tetragonal Cu2MgPd9 (P4/mmm, tetragonal) was studied in r²SCAN, where its calculated band gap equals 0.00 eV.

Within HSE, LiCaOCl (P63mc) is found to have a calculated band gap of 5.73 eV.

cubic Cu2S (dicopper sulfide) (Pn-3m, cubic) was studied in HSE, where its calculated band gap equals 2.65 eV. As measured, Cu2S (chalcocite, orthorhombic) has a band gap of 1.2 eV (direct).

tetragonal Cs10SeTe4 (I4/m, tetragonal) was studied in HSE, where its calculated band gap equals 2.64 eV.

cubic Ag2LaSr (Fm-3m, cubic) was studied in r²SCAN, where its calculated band gap equals 0.00 eV.

tetragonal Ni2Se2Tl (I4/mmm, tetragonal) was studied in HSE, where its calculated band gap equals 0.00 eV. When it is measured, the band gap is 0 eV (metallic, no gap).

Within r²SCAN, tetragonal GaGe2Sc2 (P4/mbm, tetragonal) is found to have a calculated band gap of 0.00 eV.

rhombohedral BaO11P2Ta2 (R-3m, rhombohedral) was studied in HSE, where its calculated band gap equals 4.35 eV.

Within HSE, tetragonal SrZrO3 (strontium zirconium trioxide) (P4/mbm, tetragonal) is found to have a calculated band gap of 4.82 eV.

Within HSE, trigonal Cl6InScV (P-31c, trigonal) is found to have a calculated band gap of 3.12 eV.

C6H12CaO12S2 (P-1) was studied in HSE, where its calculated band gap equals 5.11 eV.

Within r²SCAN, Ti2ZnSb3 (P-4m2) is found to have a calculated band gap of 0.00 eV.

Within HSE, Rb3AgCu2F9 (P-3m1) is found to have a calculated band gap of 0.39 eV.

K2NpS3 (C2/m) was studied in r2SCAN+rVV10, where its calculated band gap equals 1.19 eV.

Within HSE, orthorhombic GdISe (Pmmn, orthorhombic) is found to have a calculated band gap of 3.08 eV.

tetragonal Br5CsIn4 (I4/mmm, tetragonal) was studied in r2SCAN+rVV10, where its calculated band gap equals 1.80 eV.